ZnSnO3 [C2/m], (100) surface, 10.4 Å film by DFT (PBE) -> average nearest-neighbor distance ⟨d_NN⟩ 2.009 angstrom, geometric slab thickness excluding atomic radii 9.180 angstrom, minimum nearest-neighbour distance 1.912 angstrom
Ga₄PbSi [#160], Sn-for-Ga substitution (site 3 of 4), 6.25% Sn by DFT (PBEsol) -> lattice parameter a 3.974 angstrom, length of lattice vector c 27.77 angstrom, average distance from the dopant site to its 7 nearest neighbors 2.983 angstrom, relative variation of the volume per atom 1.580 %
ordered Mg₀.₂Hg₀.₈Te (100) surface [#119], 4.6 Å film by PET-OMAD-S (machine-learned potential) -> surface energy σ 0.17 J/m²
ScInGaAlS₆ [#146], Mg-for-Ga substitution, 1 in 4 by hybrid DFT (HSE06) -> calculated largest energy gap near the Fermi level 1.978 eV, calculated occupied-unoccupied gap 0.226 eV, net spin magnetic moment per cell 1 μB, highest spin magnetic moment among all atomic sites 0.051 μB
Al₅GaN₆ (101̄0) surface [#157], 14.1 Å film by DFT (LDA) -> electron affinity 3.05 eV
CoNiAl₂ (001) surface [#4], 9.1 Å film by DFT (r2SCAN) -> average nearest-neighbor distance ⟨d_NN⟩ 2.359 angstrom, geometric slab thickness excluding atomic radii 8.274 angstrom, minimum nearest-neighbour distance 2.323 angstrom
YCo₃B₂ [#191] by DFT (PBE) -> volume 10.9 Å^3/atom [lab value: volume = 11.11 Å³/atom (diffraction)]
Sr2FeH6 [Fm-3m], (111) surface, 17.2 Å film by DFT (PBEsol) (remark: doubtful) -> surface energy σ 0.54 J/m²
BiSbSeTe₂ [#160], isolated sheet, 3 layers by r2SCAN+D4 -> calculated direct band gap 0.415 eV
Ta₂VC₃ [#164], neutral Ta-site vacancy, 24-atom cell by DFT (r2SCAN) -> mean outward displacement of first-shell atoms from the defect site 0.030 angstrom, maximum host-atom displacement 0.147 angstrom
hafnium oxide (HfO₂) [#29], (100) face, 10.4 Å film by SCAN -> electron affinity 2.95 eV [lab value: HfO2 (phase not stated): electron affinity = 2.5 eV]
HfSnS₄ [#156], As-for-S substitution (site 1 of 4), 1 in 16 by PBE+D3(BJ) -> lattice parameter a 3.638 angstrom, length of lattice vector c 11.53 angstrom, average distance from the dopant site to its 3 nearest neighbors 2.679 angstrom, relative variation of the volume per atom -0.991 %
GeSi₂ [#164], neutral Ge-site vacancy, under +1% of biaxial strain in the (0001) plane ({111} on the underlying cubic axes), 24-atom cell, Si-rich by rSCAN (remark: doubtful) -> energy of formation 3.63 eV
AgAl6 [C2/m], Cu substituting for Ag, 1 in 4 by DFT (PBE) (remark: doubtful: it includes the strain energy of another functional's geometry) -> substitution energy E_sub -0.21 eV
Hf2Ge [I4/mcm] by DFT (PBEsol) -> DOS near E_F (about ±0.2 eV) 0.392 states/eV per atom
ordered Si₁.₅Ge₀.₅C (100) surface [#5], 5.1 Å film by DFT (PBE) -> calculated VBM–CBM gap 0.00 eV